First-principles data

Within r²SCAN, Cl3CsNi in P6_3/mmc, No. 194 is found to have a highest spin moment of any atom of 1.558 Bohr magnetons. Measurements on it find an ordered moment of 1.1 μB (for Ni, neutron diffraction).
Ba2O6RuTi in Amm2, No. 38 was studied in r²SCAN (remark: doubtful), where its highest spin moment of any atom equals 1.402 Bohr magnetons.
La2Rh3Ni2B4 in Fmmm was studied in GGA-PBE, where its highest spin moment of any atom equals 0.000 Bohr magnetons.
Ba4Ni2O9Sc2 in Fmmm, No. 69 was studied in PBE+U, where its highest spin moment of any atom equals 1.580 Bohr magnetons.
Within PBE0, CdMnSe2 in Cm, No. 8 (+2.25% uniaxial deformation along [001]) is found to have a highest spin moment of any atom of 4.335 Bohr magnetons.
AlGd2P3Sr in Cmce, No. 64 was studied in PBE+U, where its highest spin moment of any atom equals 6.970 Bohr magnetons.
O2Se2TaV in Cmmm, No. 65 was studied in GGA-PBEsol, where its highest spin moment of any atom equals 1.381 Bohr magnetons.
Within GGA-PBE, SeV in Cmcm, No. 63 is found to have a highest spin moment of any atom of 2.758 Bohr magnetons.
Within r²SCAN, Bi2FeAlO6 in Amm2 (remark: not the ground state) is found to have a highest spin moment of any atom of 4.001 Bohr magnetons.
CoCu2S4Sn in Fmm2, No. 42 was studied in GGA-PBEsol, where its highest spin moment of any atom equals 1.819 Bohr magnetons.
Within PBE+U, K2O10V3Y2 in I4/mmm, No. 139 is found to have a highest spin moment of any atom of 1.010 Bohr magnetons.
Within HSE03, CsVMo2O8 in P-3m1 (at 8 GPa) is found to have a highest spin moment of any atom of 1.639 Bohr magnetons.
Fe2Mg2MnO5 in P1, No. 1 was studied in PBE+U, where its highest spin moment of any atom equals 4.570 Bohr magnetons.
Within LDA, HgMn5Se2Te4 in P3m1, No. 156 is found to have a highest spin moment of any atom of 4.787 Bohr magnetons.
Within SCAN, Y2Mn2O7 in Fd-3m (-0.75% biaxial strain in the (001) plane) is found to have a highest spin moment of any atom of 2.783 Bohr magnetons.
Within r²SCAN, Co3O5Si in Pmn2_1, No. 31 is found to have a highest spin moment of any atom of 2.660 Bohr magnetons.